Computed values

Q: What does DFT-PBEsol give for trigonal Al2AsSb [#156]?
A: The lowest optical phonon at the zone centre (negative if imaginary) is 55.05 cm⁻¹.

Q: What does PBE0@PBE give for GaAl4P3As2 [Imm2] (+3% biaxial strain in the (001) plane)?
A: The calculated band gap is 2.53 eV.

Task: estimate the DFT-r2SCAN result for antifluorite K2ReCl6 [Fm-3m] (remark: not the ground state).
Answer: volume 26.5 Å³ per atom
Experimentally, it has a volume of 26.64 Å³/atom (diffraction).

Task: estimate the DFT-PBEsol result for hexagonal KCdSb [#186].
Answer: formation energy -0.28 eV per atom

Q: What does DFT (LDA) give for rock-salt KCl [Fm-3m]?
A: The calculated band gap is 5.10 eV.
In experiments on it, the band gap is 8.7 eV.

Task: estimate the PET-OMAD-S (machine-learned potential) result for a freestanding sheet of Ga2SeTe2 (using the Sb2SeTe2 cell parameters).
Answer: lowest optical phonon at the zone centre (negative if imaginary) -108.7 cm⁻¹

Q: What does DFT-r2SCAN give for rhombohedral V3MoO6 [#146] (using the Nb3MoO6 cell parameters) (remark: doubtful)?
A: The net magnetic moment is 0.30 μB per atom.

Q: What does HSE06@PBE give for rhombohedral InGaAl2Se6 [#146] (uniaxial strain ∥ [11-20]: +2%, transverse dimensions constant) (remark: doubtful: the step to a band edge, which was taken from another method's bands, may not hold here)?
A: The calculated smallest direct gap is 0.941 eV.

Q: What does DFT-r2SCAN give for In3Al2P5 [R3m] (remark: without LO-TO splitting)?
A: The highest zone-center phonon frequency is 457 cm⁻¹.

Task: estimate the PBE+U result for rhombohedral Na3Li4VO6 [#146].
Answer: net magnetic moment 0.00 μB per atom

Task: estimate the DFT-PBEsol result for orthorhombic B5N2P3 [#44] (+3% (010) biaxial strain, out-of-plane dimension fixed).
Answer: energy relative to the unstrained cell 26.51 meV/atom and mean in-plane stress, positive in tension 14.79 GPa

Task: estimate the DFT-PBE result for orthorhombic Ca2SrTi3O9 [#38] (-4.5% [100] uniaxial strain).
Answer: hole mass (harmonic mean over directions) 1.302 m_e

Q: What does PET-OMat-S (machine-learned potential) give for monoclinic Au2Ni3Sn2 [#12]?
A: The volume is 17.4 Å³ per atom.

Q: What does GFN1-xTB (tight binding) give for trigonal Ge3C [#156]?
A: The volume is 18.4 Å³ per atom.

Task: estimate the DFT-r2SCAN result for rhombohedral Y2ScAlN4 [#166] (biaxial ε∥ = +1%, (10-10) plane).
Answer: volume 12.4 Å³ per atom

Task: estimate the DFT-PBE result for CdHgZnTe3 [P3m1] (remark: doubtful: the gap is so narrow that the bands may be crossed or inverted).
Answer: calculated band gap 0.03 eV